As measured, MnO (Fm-3m) has a volume of 10.97 Å³/atom (diffraction). At the PET-OMat-S (machine-learned potential) level, rock-salt MnO [Fm-3m] (remark: not the ground state) shows an average volume per atom of 11.5 Å³ per atom. When AlN (P63mc) is measured, the volume is 10.43 Å³/atom (diffraction). At the rSCAN level, zinc-blende AlN shows an average volume per atom of 10.4 Å³ per atom. At the r²SCAN level, Hf2TiCN2 [P3m1] shows an average volume per atom of 11.2 Å³ per atom. At the LDA level, NaCl-type MgSe shows an average volume per atom of 20.2 Å³ per atom. At the MACE-MPA-0+D3(BJ) (machine-learned potential) level, In2Ga2TeS3 [R3m] shows an average volume per atom of 25.6 Å³ per atom. Measurements on PdTe2 (P-3m1) find a volume of 23.90 Å³/atom (113 K, diffraction). At the PET-MAD-S 1.6 (machine-learned potential) level, PdTe2 [Pa-3] shows an average volume per atom of 25.3 Å³ per atom. According to MACE-MPA-0+D3(BJ) (machine-learned potential), YAl3N4 [I4/mmm] has an average volume per atom of 10.2 Å³ per atom. As measured, SrAg5 (P6/mmm) has a volume of 21.29 Å³/atom (diffraction). According to PET-OMAD-S (machine-learned potential), SrAg5 [P6/mmm] has an average volume per atom of 20.8 Å³ per atom.